Calculated properties

According to r2SCAN meta-GGA, BaRuO4 in P21/c has a bulk modulus of 49 GPa.
According to r2SCAN meta-GGA, NiRhSn4 in I422 has a bulk modulus of 111 GPa.
According to r2SCAN meta-GGA, the (120) facet of PrFe4B4 in P42/n has a surface energy of 2.15 J/m².
At the r2SCAN meta-GGA level, full-Heusler Co2FeAl shows a bulk modulus of 205 GPa.
According to DFT (PBEsol), Ba5Au4 in Cmce has a density of 8.02 g/cm³, an energy above competing phases of 8 meV/atom and a states at Fermi level of 0.66 per eV per atom.
At the AMSET without the carriers' screening of phonons (r²SCAN's bands fitted to HSE06's, with spin-orbit coupling) level, ordered PbSe0.5S0.5 in R-3m shows a mobility of holes at 900 K by AMSET of 65 cm²/(V s), a peak power factor with holes at 900 K by AMSET of 19.7 μW/(cm K²), a Seebeck coefficient with 10¹⁹ holes per cm³ at 900 K by AMSET of 199 μV/K, a peak figure of merit with holes at 900 K for an assumed lattice of 0.65, a mobility of holes at 900 K by AMSET along the second-best axis of 67 cm²/(V s) and a rate at which polar phonons scatter holes in the pure crystal at 900 K of 159.1 per ps.
At the r2SCAN meta-GGA level, Mg2Ge2As3P in C2 shows a density of 3.90 g/cm³, an energy above competing phases of 12 meV/atom and a cohesive energy of 3.26 eV/atom.
According to time-dependent r²SCAN, NbV2P in P42/n has a main peak of electron energy loss by TDDFT of 22.3 eV.
At the r2SCAN meta-GGA level, TiGeO4 in Cmmm shows a computed gap's slope with the logarithm of the volume of -1.64 eV, a gap's slope with pressure of 6.9 meV per GPa and a computed least direct gap's slope with the logarithm of the volume of -1.64 eV.
At the Boltzmann equation in the hybrid HSE06 level, CuHg2AlS4 in I-4 shows a share of the lattice thermal conductivity that is tunnelling between modes at 300 K by the Boltzmann equation in HSE06 of 8.50 %, a ratio of the best direction's lattice thermal conductivity to the worst's at 300 K by the Boltzmann equation in HSE06 of 1.11, a lattice thermal conductivity in its worst direction at 300 K by the Boltzmann equation in HSE06 of 1.26 W/(m K), a mean width of the phonons, as a share of their frequency, at 300 K by the Boltzmann equation in HSE06 of 4.52 % and a mean lattice thermal conductivity in HSE06 at 300 K of 1.35 W/(m K).
At the r2SCAN meta-GGA level, Sc2Pt3Si2 in Pbam shows a ratio of the second-greatest to the greatest of the three principal plasma energies of 0.82, a share of sunlight that a flat surface absorbs of 51 %, a transmittance of daylight through a film 10 nm thick of 19 %, a plasmonic quality −ε1/ε2 at 633 nm of 0.00, a reflectance at 633 nm of 52 % and a contrast of the reflectance between polarisations at 633 nm of 12 points.
At the r2SCAN meta-GGA level, LiMgGe in F-43m shows a shear modulus of 14 GPa and a Young's modulus of 38 GPa.
According to HSE06 hybrid DFT, KNaGdTaO5 in P4/nmm has a computed least direct gap of 4.86 eV.
At the r²SCAN+rVV10 level, chalcopyrite CuBSe2 in I-42d shows a density of 5.76 g/cm³, an energy above competing phases of 33 meV/atom and a cohesive energy of 4.14 eV/atom.
According to G0W0@r²SCAN, HfBeBi in Cmcm has a lifetime of electrons at 2 eV by G0W0 of 7.4 fs, an inelastic mean free path of electrons at 2 eV by G0W0 of 2.8 nm, an inelastic mean free path of electrons at 5 eV by G0W0 of 0.8 nm, a lifetime of holes at 2 eV by G0W0 of 4.5 fs and an inelastic mean free path of holes at 2 eV by G0W0 of 2.62 nm.
According to r²SCAN+U, Sr3Ni2O5 in Immm has an energy of formation of -2.23 eV per atom.
According to r2SCAN meta-GGA, BaAl(BO3)F2 in P-62c has a volume of 12.1 Å³ per atom. Experiment gives BaAl(BO3)F2 (P63/m) a volume of 12.12 Å³/atom (diffraction).
At the DFT (PBEsol) level, RbLiZnS2 in I-4m2 (temperature: 300, grain: 50) shows a lattice thermal conductivity in its best direction at 300 K by the Boltzmann equation in PBEsol of 3.07 W/(m K), a mean lattice thermal conductivity with one isotope of each element at 300 K by the Boltzmann equation in PBEsol of 2.59 W/(m K), a share of the heat-carrying phonons' scattering that is by four-phonon collisions at 300 K by the Boltzmann equation in PBEsol of 20.0 %, a free path beyond which half of the heat is carried at 300 K by the Boltzmann equation in PBEsol of 13.2 nm, a lattice thermal conductivity along a at 300 K by the Boltzmann equation in PBEsol of 3.07 W/(m K) and a lattice thermal conductivity along b at 300 K by the Boltzmann equation in PBEsol of 3.07 W/(m K).
According to r²SCAN+rVV10, LiBiSnTe3 in P3m1 has a largest acousto-optic figure of merit for longitudinal sound of 1460.8 10⁻¹⁵ s³/kg, a largest Brillouin figure n⁷p²/ρv of 53627.8 10⁻⁹ m² s/kg, a change of the mean refractive index with pressure of 137.83 10⁻³ per GPa and a largest stress-optic coefficient of 127.92 per TPa.
According to r²SCAN+U with the gap of HSE06, with independent particles, Sr3FeMoO7 in I4mm has a film's extinction coefficient k at 248 nm of 1.08 and a film's refractive index n at 248 nm of 1.99.
According to r2SCAN meta-GGA, Na2Ti2As2O in I4/mmm has a shear modulus of 41 GPa and a Young's modulus of 102 GPa.
According to r2SCAN meta-GGA, Ta3C2O in C2/m has a bulk modulus of 273 GPa.
At the HSE06 hybrid DFT level, brownmillerite-type Ca2Al2O5 shows a computed band gap of 5.32 eV.
At the r2SCAN meta-GGA level, Mg2Ag6In in P42/mnm shows a computed band gap of 0.00 eV.